In2AsSb (R3m), +2% uniaxial strain along [1-100]
functional: DFT (PBEsol)
V/N: 32 Å³/atom

NiPt (P-6m2)
functional: DFT (PBE)
density of electronic states g(E) within roughly 0.2 eV on either side of the Fermi level: 1.816 states/eV per atom
spin polarisation in the vicinity of the Fermi level: -76.64 %
largest atomic spin magnetic moment: 0.858 Bohr magnetons
measured: Ni0.5Pt0.5 (alloy, Fm-3m): ordered moment 0.28 μB (for Ni, magnetic diffuse neutron scattering)

GeNiSi (F-43m), (001)-plane biaxial strain: +1%
functional: PET-MAD-S 1.6 (machine-learned potential)
V/N: 14 Å³/atom

AgIr3Pt (R3m), with the lattice vectors of PtAgCu3
functional: DFT-LDA
theoretical band-gap energy: 0.0 eV